We ran HSE06+D3(BJ) on monoclinic ordered InSe0.25S0.75 [Cm] (+1% (100) biaxial strain, out-of-plane dimension fixed) and found that its theoretical Eg^dir is 1.328 eV, its E(ε) − E(0) is 1.742 meV per atom and its mean in-plane stress σ∥ (positive = tensile) is 1.055 GPa.
When rhombohedral SrLaPSe [R3m] (+0.8% isotropic strain within the (0001) plane) is calculated with revM06, the theoretical Eg^dir is 3.313 eV.
We ran HSE on LaHfNbO6 [P-31c] (+1% biaxial strain in the (0001) plane) and found that its theoretical Eg^dir is 5.359 eV.
When tetragonal SrGeP2 [I-42d] is calculated with GLLB-SC, the theoretical Eg^dir is 2.211 eV.
When cubic LiCaCoH6 [F-43m] (-1% isotropic strain within the (110) plane) is calculated with PBE0, the theoretical Eg^dir is 5.258 eV.
We ran DD-PBE0 on orthorhombic BaCaZnTe3 [Cmcm] (+4.5% [001]/[100] shear strain) and found that its theoretical Eg^dir is 2.434 eV.
When cubic Ba2GaTaO6 [Fm-3m] is calculated with B1WC, the theoretical Eg^dir is 5.424 eV.
When rhombohedral Na4HgP2 [R-3m] is calculated with GW (G0W0@r²SCAN), the theoretical Eg^dir is 2.227 eV.
When tetragonal AlPS4 (aluminum thiophosphate) [I-4] (-3% (001) biaxial strain, out-of-plane dimension fixed) is calculated with M11, the theoretical Eg^dir is 8.350 eV.
As measured, La2O3 (C-form, Ia-3) has an optical gap of 5.6 eV (film, onset of strong absorption, UV absorption edge). When A-type lanthanum oxide (+0.75% [1-100] uniaxial strain) is calculated with LDA, the theoretical Eg^dir is 3.806 eV.
When tetragonal Na2SrMgBi2 [P-4m2] is calculated with MS-B86bl, the theoretical Eg^dir is 0.330 eV.
We ran HISS on tetragonal K2GaH5 [P4/mmm] (same cell size and shape as K2AlH5) and found that its theoretical Eg^dir is 2.969 eV.
We ran HISS on trigonal TiGe3C4 [P3m1] and found that its theoretical Eg^dir is 2.751 eV.
Experimentally, CaAl2S4 (Fddd) has an optical gap of 4.83 eV (at 13 K, by optical absorption, on a single crystal). We ran PBEsol+D3(BJ) on CaAl2S4 [P-42m] and found that its theoretical Eg^dir is 2.848 eV.
When LuTiNO2 [I212121] is calculated with r²SCAN+D3(BJ), the theoretical Eg^dir is 1.972 eV.
When orthorhombic Cs2Pd2PtSe4 [Fmmm] (+1.5% (010) biaxial strain, out-of-plane dimension fixed) is calculated with r²SCAN+D3(BJ), the theoretical Eg^dir is 1.393 eV.
When trigonal In2GaP3 [P3m1] (-0.75% isotropic strain within the (0001) plane) is calculated with HSE, the theoretical Eg^dir is 1.443 eV.
Experiment gives unstrained Cu2ZnSiS4 (wurtz-stannite, Pmn21) a smallest direct gap of 3.32 eV (300 K). We ran HSE on Cu2ZnSiS4 [Pmn21] (+2.25% uniaxial strain along [001]) and found that its theoretical Eg^dir is 2.658 eV.
When SrFI [P4/nmm] (on the lattice of BaFI) is calculated with r²SCAN0, the theoretical Eg^dir is 6.180 eV.
Experimentally, unstrained As2Se3 (phase not stated) has a smallest direct gap of 2.2 eV (single crystal, optical absorption and photoconduction). We ran HSE06+D3(BJ) on As2Se3 [C2/m] (+1.5% uniaxial strain along [100]) and found that its theoretical Eg^dir is 1.065 eV, its E(ε) − E(0) is 0.774 meV per atom and its axial stress under uniaxial loading (tensile positive) is 0.676 GPa.
When HfSnO4 [C2/m] is calculated with GGA-PBEsol, the theoretical Eg^dir is 2.509 eV.
When rhombohedral MgCdSSe [R3m] (-2.25% (0001) biaxial strain, out-of-plane dimension fixed) is calculated with PBEsol+D3, the theoretical Eg^dir is 1.397 eV.
When orthorhombic In2Ga3BP6 [Pmm2] is calculated with PBEsol+D3, the theoretical Eg^dir is 0.421 eV.
When orthorhombic GeTe2 (germanium ditelluride) [Fdd2] (+3% isotropic strain within the (001) plane) is calculated with TASK, the theoretical Eg^dir is 1.444 eV.
When unstrained InSe (layered) is measured, the smallest direct gap is 1.42 eV (optical). We ran LDA on monoclinic InSe (indium monoselenide) [C2/m] (-0.75% isotropic strain within the (100) plane) and found that its theoretical Eg^dir is 1.158 eV.
We ran DD-r²SCANH on rhombohedral ordered Ga0.5Al0.5N [R3m] and found that its theoretical Eg^dir is 4.477 eV.
When monoclinic ordered Ge0.125Si0.875 [Cm] is calculated with GW (G0W0@r²SCAN), the theoretical Eg^dir is 1.514 eV.
When rhombohedral Li4SrAs2 [R-3m] is calculated with GGA-PBEsol, the theoretical Eg^dir is 1.442 eV.
When trigonal ZrTi2Pt3Si3 [P3m1] is calculated with PBEsol0, the theoretical Eg^dir is 2.888 eV.
We ran GW (G0W0@HSE06) on KAl2BiO6 [R3] (at 8 GPa) and found that its theoretical Eg^dir is 2.394 eV.
When MgGeAs2 [I-42d] is calculated with r²SCAN0, the theoretical Eg^dir is 2.528 eV.
When monoclinic Ba4PI4Br [C2/m] (+0.8% isotropic strain within the (100) plane) is calculated with r²SCAN, the theoretical Eg^dir is 2.003 eV.